AgCu2Au (space group P3m1) (under biaxial strain of +2.4% in the (10-10) plane) was studied in DFT-r2SCAN, where its near-Fermi-level density of states (DOS, window half-width ≈ 0.2 eV) equals 0.281 states/eV per atom and its average vF equals 11.76 10⁵ m/s.

Within DFT-PBEsol, Co3NiCu (space group R3m) is found to have a calculated band gap Eg of 0.0 eV.

Within SevenNet-l3i5 (machine-learned potential), YNiAl (space group P-62m) is found to have a ΔHf of -0.6 eV/atom.

breithauptite (NiSb) (space group P63/mmc) was studied in DFT-PBEsol, where its volume per atom equals 17 Å^3/atom. Experimentally, it has a volume of 17.22 Å³/atom (diffraction).